According to r2SCAN+rVV10, Mg<sub>3</sub>Se<sub>2</sub>Te (Cc) has a theoretical minimum vertical band gap of 2.902 eV.
At the HSE level, Fr<sub>2</sub>Zn<sub>2</sub>Te<sub>3</sub> (010) (C2/m) (6.7 Å thick film) (remark: doubtful: the cell's symmetry or starting geometry may have kept it from a lower structure) shows a theoretical minimum vertical band gap of 2.174 eV.
At the HISS level, NaCuZrTe<sub>3</sub> (Pnma) shows a theoretical minimum vertical band gap of 0.886 eV.
According to HSE, the (110) surface of Rb3RhH6 (Fm-3m) (12.2 Å film) has a theoretical minimum vertical band gap of 3.237 eV.
As measured, Li2ZrO3 (C2/c) has a smallest direct gap of 5.5 eV (powder, UV-vis diffuse reflectance). At the vdW-DF-cx level, Li2ZrO3 (Cmmm) shows a theoretical minimum vertical band gap of 4.082 eV.
At the HSE12s level, Na<sub>2</sub>Li<sub>2</sub>SrP<sub>2</sub> (R-3m) shows a theoretical minimum vertical band gap of 1.880 eV.
When bulk Sr2SnO4 (Cmce) is measured, the optical gap is 4.6 eV (roughly, at an unstated temperature, by optical absorption). At the WC level, Sr<sub>2</sub>SnO<sub>4</sub> (110) (Cmce) (5.2 Å thick film) shows a theoretical minimum vertical band gap of 2.166 eV.
At the HSE level, beta-SrCN<sub>2</sub> (11-20) (R-3m) (5.9 Å thick film) shows a theoretical minimum vertical band gap of 3.364 eV.